Calculated properties

formula, symmetry, case, functional, remark, result, expt.
SrCu2O2, I41/amd, -, HSE, -, calculated Eg^dir 3.231 eV, band gap = 3.2 eV (p-type)
PtNi4, I4/m, -, SevenNet-0 (machine-learned potential), -, min. optical phonon freq. at Γ (imag. as negative) 129.3 1/cm, -
zinc-blende GaSb, F-43m, -, r2SCAN+D3(BJ), -, cell volume per atom 28.4 Å³ per atom, -
SrCa2Zn, P4/mmm, -, r²SCAN, -, room-temperature resistivity 19.4 μΩ·cm, -
LaScS2, R3m, -, rSCAN, -, cell volume per atom 21.6 Å³ per atom, -
B2NP, P-4m2, +2% biaxial strain in the (001) plane, GGA-PBEsol, -, strain energy per atom 10.09 meV atom⁻¹; mean in-plane stress (negative in compression) 9.306 GPa, -
Sr2CdSn3, Cm, -, vdW-DF-cx, doubtful: it includes the strain energy of another functional's geometry, formation energy from the elements -0.56 eV/atom, -
PbZrO3, R-3c, -, HSE, doubtful: two programs disagree under PBEsol, nearest-neighbor distance averaged over all atoms 2.189 angstrom; unit-cell edge length c 14.25 angstrom, -
Al2SiS, I-42d, -, r²SCAN, -, unit-cell parameter a 5.545 angstrom; unit-cell edge length c 11.27 angstrom; ρ_calc 2.188 g/cc; nearest-neighbor distance averaged over all atoms 2.409 angstrom; average distance between Al and its 4 nearest neighbours 2.414 angstrom, -
HfZr3V4N4, I4mm, -, MACE-MPA-0 (machine-learned potential), -, min. optical phonon freq. at Γ (imag. as negative) 128.4 1/cm, -
MgNi2Ga, P63/mmc, -, DFT-LDA, -, formation energy from the elements -0.35 eV/atom, -
Ta4ZrNbW2Co4, Amm2, -0.75% biaxial strain in the (001) plane, r²SCAN, -, longest center-to-vertex distance in the Nb coordination polyhedron 3.252 angstrom; strain perpendicular to the (001) plane 0.832 %, -
Ag2ScF5, Immm, -, N12, -, "orientationally averaged electronic relative permittivity εr,∞ 2.815; isotropically averaged refractive index n(λ → ∞) 1.678", -
Ag2SiS3, C2/c, -, AK13, -, me* 0.31 m_e, -
V3B4, Immm, -, GGA-PBEsol, -, cell volume per atom 8.3 Å³ per atom, "volume = 8.62 Å³/atom (295 K, diffraction)"
cubic ZrPt3, -, -, MS-PBEl, -, formation energy from the elements -1.10 eV/atom, ZrPt3 (P63/mmc): formation enthalpy = -552 kJ/mol (298 K)
rocksaline MgMoN2, -, -, vdW-DF3-opt1, without LO-TO splitting, highest Γ-point phonon frequency 776 1/cm, -
MgLiTe2, Amm2, -, GGA-PBEsol, -, DOS near EF (about ±0.2 eV) 0.432 states/eV per atom; average Fermi velocity 6.415 10⁵ m/s; direction-averaged ωp 4.326 eV; orientation-averaged ρλ product 18.24 10⁻¹⁶ Ω m², -
BaCdSn2Te4, P2/m, on the lattice of BaSrSn2Te4, r²SCAN, -, "nearest-neighbor distance averaged over all atoms 3.266 angstrom; ⟨dNN⟩ (Cd site, 6-fold coordination) 3.276 angstrom", -
NaAgTe, P63/mmc, -, GGA-PBEsol, -, min. optical phonon freq. at Γ (imag. as negative) -42.60 1/cm, -
Hf3Ru, Immm, -, SevenNet-l3i5 (machine-learned potential), without LO-TO splitting, highest Γ-point phonon frequency 174 1/cm, -
Ag2POF5, Imm2, -, HSE, -, calculated band gap 3.78 eV, -
MgLaPdAg, R3m, -, DFT-LDA, -, DOS near EF (about ±0.2 eV) 0.541 states/eV per atom; average Fermi velocity 5.287 10⁵ m/s, -
SrMn2Bi2, P-3m1, on the lattice of CaMn2Bi2, DFT-LDA, -, magnetization M 1.76 Bohr magnetons per atom, -
HgZn4Te5, I-4m2, at 2 GPa, HSE, without LO-TO splitting, highest Γ-point phonon frequency 204 1/cm, -
WPt2Al, P4/mmm, -, HSE, -, calculated band gap 0.00 eV, -
Cs2Ga2BiAsO, Cm, -, r2SCAN+rVV10, doubtful, directional harmonic mean hole mass ⟨1/mh*⟩⁻¹ 0.348 m_e, -
RbTaF6, Fm-3m, -1% uniaxial strain along [001], GGA-PBEsol, without LO-TO splitting, highest Γ-point phonon frequency 682 1/cm, -
KRbH2F4, I422, -, mBEEF, -, formation energy from the elements -2.40 eV/atom, -
TaWAu8, Cmmm, -, EAM (force field), -, cell volume per atom 17.3 Å³ per atom, -
cubic Fe3O4, -, at 20 GPa, r²SCAN, -, unit-cell parameter a 8.218 angstrom; ρ_calc 5.542 g/cc; nearest-neighbor distance averaged over all atoms 1.906 angstrom; min. O–1NN distance 1.866 angstrom; longest center-to-vertex distance in the O coordination polyhedron 2.006 angstrom; volumetric strain -8.034 %, "Fe3O4 (Fd-3m) at ambient pressure: density = 5.2 g/cm³ (293 K); Fe3O4 (spinel, Fd-3m) at ambient pressure: a = 8.39 Å (298 K)"
Mn2FeC6As6, P-31m, -, r²SCAN, -, cell volume per atom 21.1 Å³ per atom, -